compound	symmetry	system	measured	theory	remark	result
alpha-cristobalite SiO₂	-	(100) in-plane biaxial strain of -1%	unstrained SiO2 (P41212): volume = 14.27 Å³/atom (296 K, diffraction)	DFT-r2SCAN	-	average volume per atom 14.1 Å³/atom
MgSbTe₂Br	C2/m, #12	-	-	DFT-HSE06	-	computed direct band gap 1.932 eV
ZrTa₂Rh₉	P-3m1, #164	+2% strain along [11-20], no Poisson relaxation	-	DFT-HSE06	-	electronic density of states near the Fermi level (within about 0.4 eV) 0.422 states/eV per atom; strain-induced change in total energy 8.640 meV per atom; uniaxial stress (tension positive) 9.311 GPa
BaNb₂O₆	C2/m, #12	-	-	DFT-PBEsol	-	electron effective mass 1.03 m_e
LaHf₂Al₄	I4/mmm, #139	-	-	DFT-PBEsol	-	heat of formation -0.36 eV per atom
B31 NiSi	-	ε_[001] = -3%, uniaxial	unstrained NiSi (Pnma): resistivity = 10.5 μΩ cm (298 K)	DFT-PBEsol	-	bulk resistivity at room temperature 8.2 uOhm cm
CdO	I4/m, #87	ε_[100] = +2.4%, uniaxial	unstrained CdO (rocksalt, Fm-3m): highest zone-centre phonon = 262 cm⁻¹ (infrared measurements)	DFT-PBEsol	without LO-TO splitting	maximum zone-center phonon frequency (no LO-TO splitting) 539 cm-1
Sr3Si5	P-62m	-	-	DFT-r2SCAN	-	ab-plane electron-phonon resistivity at room temperature 86.40 uOhm cm; phonon-limited electrical resistivity ρc at room temperature 78.84 uOhm cm; electron-phonon coupling constant λ 0.429; mean free path of electrons at room temperature 5.028 nm